Simulation summary

1. tetragonal ClOY: SevenNet-l3i5+D3(BJ) (machine-learned potential) formation energy -3.20 eV per atom [lab value: formation enthalpy = -1020 kJ/mol (powder, 298 K, oxide melt drop solution calorimetry)]
2. GeSi3C3Sn (R3m): DFT (PBE) (remark: doubtful: it includes the strain energy of another functional's geometry) formation energy 0.37 eV per atom
3. L10 CuNi: DFT (PBE) formation energy 0.05 eV per atom
4. NbC (P63/mmc): MACE-MPA-0 (machine-learned potential) formation energy -0.48 eV per atom [lab value: NbC (fcc, Fm-3m): formation enthalpy = -139.8 kJ/mol (298 K)]